Simulation summary

MnFePt (Fmm2, no. 42), -4.5% uniaxial strain along [001], other dimensions held | DFT (PBE) | magnetic moment: 0.0 μB/atom
YScTaNbO8 (P2, no. 3), -3.6% uniaxial strain along [001] | DFT (r2SCAN) | conduction-band effective mass: 2.25 m_e
AlGaAs2 (Ima2) | MACE-MPA-0 (machine-learned potential) | average volume per atom: 24 Å³ per atom
ZrTi2N3 (C2/m, no. 12), -1.2% biaxial strain in the (010) plane | DFT (PBEsol) | average volume per atom: 10 Å³ per atom
InTe (R3m), at 1.5 GPa | TASK | calculated minimum direct energy gap: 1.261 eV [measured: InTe (I4/mcm) at ambient pressure: band gap 0.22 eV (polycrystal, optical absorption)]
antifluorite Li2Te (Fm-3m) | RPBE | calculated bandgap energy: 2.7 eV
ZnGaAl (P4mm, no. 99) | DFT (PBE) | electronic density of states near the Fermi level (within about 0.2 eV): 0.349 states/eV per atom | mean Fermi velocity ⟨vF⟩: 12.20 10⁵ m/s
Ti8C5 (R-3m, no. 166), +1.5% biaxial strain in the (0001) plane | PET-MAD-S 1.6 (machine-learned potential) | average volume per atom: 13 Å³ per atom
cadmium bromide (CdBr2), two-dimensional (2D) nanosheet, on the lattice of CdCl2 | DFT (PBE) | conduction band minimum below the vacuum level: 3.8 eV
CoAu3 (Pm-3m, no. 221) | DFT (PBEsol) (remark: not the ground state) | ρ: 17.35 g/cc | mean distance to the closest neighbouring atom: 2.802 Å | unit-cell parameter a: 3.962 Å | ⟨d⟩ from the Au site to its 12 NNs: 2.802 Å
EuPd2Sn2 (P4/nmm, no. 129), +0.75% biaxial strain in the (100) plane | DFT (PBEsol) | average volume per atom: 22 Å³ per atom
InB7N8 (Cmm2, no. 35) | rev-vdW-DF2 | average volume per atom: 10 Å³ per atom
Au6GaAlCl12 (R-3m) | SevenNet-l3i5 (machine-learned potential) (remark: doubtful: it relaxed to a cell whose proportions differ from the given one's by over 8%; without LO-TO splitting) | highest Γ-point phonon frequency: 319 cm-1
L21-TiNi2Al | vdW-DF-C09 | average volume per atom: 13 Å³ per atom
CsNaF2 (R-3m) | r2SCAN+D3(BJ) | average volume per atom: 19 Å³ per atom
manganese telluride (MnTe) (P63/mmc, no. 194), +3% biaxial strain in the (11-20) plane | DFT (PBEsol) (remark: doubtful) | electronic density of states near the Fermi level (within about 0.2 eV): 0.295 states/eV per atom
KScZr2O6 (Pmm2) | DFT (r2SCAN) | calculated minimum direct energy gap: 4.394 eV
CuSnPbBr6 (P312, no. 149), at 8 GPa | DFT (r2SCAN) | average volume per atom: 26 Å³ per atom
SnSiO4 (F-43m, no. 216) | HSE06+D3(BJ) | calculated bandgap energy: 4.8 eV
ZnMnNiO4 (Imma) | hybrid DFT (HSE06) | magnetic moment: 0.1 μB/atom [measured: ZnMnNiO4 (spinel, Fd-3m): saturation moment per atom 0.124 μB]
AlBNP (P-6m2, no. 187) | DFT (LDA) | calculated minimum direct energy gap: 0.702 eV
CdZnSeS (Pmm2, no. 25) | LDA+U | average volume per atom: 23 Å³ per atom
MnWF6 (R-3, no. 148) | PET-OMat-S (machine-learned potential) (remark: without LO-TO splitting) | highest Γ-point phonon frequency: 582 cm-1
Hf2TiS3Se3 (P3m1, no. 156) | PET-OMAD-S+D3(BJ) (machine-learned potential) | B0: 48 GPa
IrCu3 (Cmmm, no. 65) | MACE-MPA-0 (machine-learned potential) | B0: 179 GPa
ScCdInO4 (R3m), -1% biaxial strain in the (11-20) plane | DFT (PBEsol) | conduction-band effective mass: 0.27 m_e
PbAl2HfO6 (Imm2) | HSE06@PBE | calculated bandgap energy: 4.6 eV
La2SnN2S2 (P-6m2, no. 187) | PET-MAD-S 1.6 (machine-learned potential) | average volume per atom: 20 Å³ per atom
tin(IV) fluoride (SnF4) (I4/mmm, no. 139), -1.6% biaxial strain in the (001) plane | r2SCAN+D3(BJ) | average volume per atom: 12 Å³ per atom [measured: unstrained SnF4 (I4/mmm): volume 13.01 Å³/atom (diffraction)]
SnGeSb4Te8, sheet | DFT (PBE) | conduction-band effective mass: 0.10 m_e
nickel (Ni) (Fm-3m, no. 225) | DFT (PBEsol) | C12: 188.0 GPa | C44: 154.5 GPa | max. atomic spin moment ms: 0.659 Bohr magnetons | polycrystalline Poisson's ratio ν (Hill average): 0.294 | longitudinal wave speed cL in a polycrystal: 6.375 km s⁻¹ | isotropic aggregate VS: 3.443 km s⁻¹ [measured: C12 147.3 GPa (single crystal, 293 K, adiabatic), C44 122 GPa (single crystal, 298 K, zero magnetic field), ordered moment 0.6 μB (fcc, for Ni, 0 K, neutron diffraction), Poisson's ratio 0.31 (fcc), longitudinal speed of sound 5850 m/s, transverse speed of sound 3 km/s (approximate)]
ZrTiH4 (C2/m, no. 12), -3% biaxial strain in the (001) plane | RPBE (remark: doubtful: it includes the strain energy of another functional's geometry) | E_strained − E_unstrained: 7.331 meV atom⁻¹